Computed values

1. trigonal LaScTe3 in P3m1: PBE+D3(BJ) calculated energy gap 0.98 eV
2. orthorhombic Cr2OTeCl2 in Pmm2: LDA+U calculated energy gap 0.00 eV
3. GaAlAs2 in P3m1, at 1.5 GPa: PBE0@PBE calculated energy gap 2.36 eV
4. hexagonal Ni2SnBi in P-6m2, at 4 GPa: DFT (r2SCAN) calculated energy gap 0.00 eV
5. cubic Mn3GaN in Pm-3m, non-spin-polarized: DFT (LDA) calculated energy gap 0.00 eV
6. SrSc2NbO6 in R32: r2SCAN+SOC calculated energy gap 0.00 eV
7. NaMgP in P4/nmm: hybrid DFT (HSE06) calculated energy gap 2.45 eV
8. w-BN in P6_3mc: GW (G0W0@PBE) calculated energy gap 6.85 eV [observed: BN (hexagonal, P63/mmc): band gap 6.0 eV (direct)]
9. tetragonal TlAlH4 in I4/mcm, +4.5% biaxial strain in (001), no Poisson relaxation: DFT (PBE) calculated energy gap 0.37 eV
10. wurtzite BP in P63mc: PBE0@PBE calculated energy gap 2.22 eV [observed: BP (F-43m): band gap 2.0 eV (300 K)]
11. zinc-blende AlAs in F-43m: B3PW91 calculated energy gap 2.70 eV [observed: band gap 2.2 eV (0 K)]
12. monoclinic Sn2PbSiO8 in P2: HSE06@PBE calculated energy gap 2.54 eV
13. tetragonal HfTiO4 in P-4m2: GW (G0W0@PBE) calculated energy gap 3.96 eV [observed: HfTiO4 (orthorhombic, Pbcn): optical gap 3.42 eV (nanostructure, nanocrystalline sputtered film, allowed indirect transition, optical transmission)]
14. trigonal Re2S3Se in P-3m1: optB88-vdW calculated energy gap 0.00 eV
15. tetragonal Pb2NbTiO6 in P4/mmm, +1% axial strain in the [110] direction: DFT (r2SCAN) calculated energy gap 0.00 eV
16. trigonal MoSeTe in P3m1, applied [11-20]–[0001] shear of +4.5%: PBE+D2 calculated energy gap 0.16 eV
17. cubic Zn4Se3S in P-43m: PBEsol0 calculated energy gap 3.14 eV
18. Al3PAs2 in P3m1: HSE06@PBE calculated energy gap 2.06 eV
19. monoclinic CoTiNi2Ge4 in Pm, (100) biaxial strain, ε = +2%: DFT (r2SCAN) calculated energy gap 0.00 eV
20. YGaN2 in P3m1, on the lattice of InGaN2: HSEsol calculated energy gap 2.22 eV
21. MoS2, sheet: DFT (PBE) calculated energy gap 1.65 eV
22. Ga3PSb2 in Imm2: DFT (LDA) calculated energy gap 0.23 eV
23. HgGaSSe, isolated sheet, both in-plane lattice constants changed by +2%: DFT (LDA) calculated energy gap 0.00 eV
24. Bi2S3 in R-3m, +0.75% biaxial strain in the (0001) plane: DFT (LDA) calculated energy gap 0.55 eV [observed: unstrained Bi2S3 (phase not stated): band gap 1.3 eV (direct, approximate)]